Computed values

- Cd2CaS3 (space group No. 12), same cell size and shape as CaMg2S3: HSE06 calculated band-gap energy 2.7 eV
- Sn2NiCuAg4 (space group No. 6), under uniaxial strain of -1% in the [100] direction: BLYP (remark: doubtful: it relaxed to a cell whose proportions differ from the given one's by over 8%) mean atomic volume 19 A^3/atom
- ReMoTiSe6 (space group No. 8), (010) in-plane biaxial strain of -1.2%: vdW-DF3-opt1 calculated band-gap energy 0.0 eV
- Ga2S3 (space group No. 8), under uniaxial strain of -0.8% in the [001] direction: PBEsol mean atomic volume 24 A^3/atom; vs lab value: unstrained Ga2S3 (Cc): volume = 21.34 Å³/atom (294 K, diffraction)
- RuMg2H6 (space group No. 225), uniaxially strained by +2% along [111], zero transverse strain: r²SCAN electron band mass 0.71 mₑ
- VTaCuO6 (space group No. 1): PBEsol+DMFT (remark: not the ground state) largest lasting magnetic moment of any d shell in the paramagnetic regime 0.855 Bohr magnetons, instantaneous d-shell moment (maximum over sites) 1.443 Bohr magnetons
- CuHfSi (space group No. 194): PBEsol formation enthalpy -0.6 eV/atom
- Cu2NaAsSe4 (space group No. 111), same cell size and shape as AgCu2AsSe4: HSE06 near-Fermi-level density of states (DOS, window half-width ≈ 0.2 eV) 0.227 states/eV per atom
- Co4Ga (space group I4/m), -3.6% biaxial strain in the (001) plane: PBEsol unit cell dimension a 5.347 angstrom, cell parameter along the c axis 3.677 angstrom, density ρ 9.652 g/cc, average nearest-neighbor distance 2.353 angstrom, minimum first-shell coordination distance d_min of Ga 2.419 angstrom, first-shell Ga bond distance (max.) 2.498 angstrom
- Y2CuInO5 (space group P3m1): r²SCAN+rVV10 density ρ 5.924 g/cc, average nearest-neighbor distance 2.168 angstrom, unit cell dimension a 3.447 angstrom, cell parameter along the c axis 11.88 angstrom, average of the 3 shortest interatomic distances from the Y site 2.136 angstrom
- Al5Cu3 (space group No. 12), at 16 GPa: optB86b-vdW near-Fermi-level density of states (DOS, window half-width ≈ 0.2 eV) 0.309 states/eV per atom
- MnMgTeO6 (space group No. 149): r²SCAN (remark: not the ground state) lowest Γ-point phonon frequency excluding acoustic modes (imaginary reported as negative) 186.5 cm⁻¹
- SnS2 (space group No. 227), at 2 GPa: r²SCAN mean atomic volume 23 A^3/atom
- MnSeO5 (space group No. 15): PET-OMat-S (machine-learned potential) mean atomic volume 13 A^3/atom
- Au6Mn5 (space group Immm), at 8 GPa: PBEsol net spin moment 0.4 μ_B/atom
- Au4B4TeSSe6 (space group No. 1): r²SCAN electron band mass 0.31 mₑ
- NaKRbSb (space group No. 186): HSE06 formation enthalpy -0.5 eV/atom
- Tl2LaAcTe3Se (space group No. 1): r²SCAN mean atomic volume 38 A^3/atom
- Hg2Cd3Se5 (space group No. 44): HSE06 calculated band-gap energy 0.8 eV
- GaCoMn4 (space group No. 12): PET-OMat-S (machine-learned potential) B0 68 GPa
- Cu2Pd3Mg (space group No. 164), (10-10) in-plane biaxial strain of +4.5%: r²SCAN-L mean atomic volume 15 A^3/atom
- Cd6Rh2Pt (space group P-3m1): HSE06 near-Fermi-level density of states (DOS, window half-width ≈ 0.2 eV) 0.266 states/eV per atom
- CdPbSe2 (space group No. 59), same cell size and shape as PbZnSe2: rev-vdW-DF2 B0 43 GPa
- Mn2Cd2SSe3 (space group No. 1): r²SCAN first-shell S bond distance (max.) 2.559 angstrom
- CuLiPb2S2F2 (space group No. 115): rSCAN electron band mass 0.41 mₑ
- KSiO2H (space group No. 63): r²SCAN mean atomic volume 23 A^3/atom
- Al2GaAs3 (space group No. 156): r²SCAN+D3(BJ) (remark: doubtful) electron band mass 0.11 mₑ
- ZrSe2 (space group No. 166): HSE06+D3 unit cell dimension a 3.779 angstrom, cell parameter along the c axis 19.44 angstrom, density ρ 5.163 g/cc, average nearest-neighbor distance 2.683 angstrom; vs lab value: ZrSe2 (P-3m1): density = 5.47 g/cm³
- MnWCo3 (space group Cc), on the lattice of TaWCo3: r²SCAN near-Fermi-level density of states (DOS, window half-width ≈ 0.2 eV) 1.019 states/eV per atom, near-EF spin polarization -32.94 %, maximum local spin moment 3.636 Bohr magnetons
- Sc6AsS4 (space group No. 63): PBEsol near-Fermi-level density of states (DOS, window half-width ≈ 0.4 eV) 0.607 states/eV per atom
- NbW2Re4 (space group I4mm): PBEsol mean atomic volume 15 A^3/atom
- WNb4 (space group No. 87): r²SCAN+SOC near-Fermi-level density of states (DOS, window half-width ≈ 0.2 eV) 1.142 states/eV per atom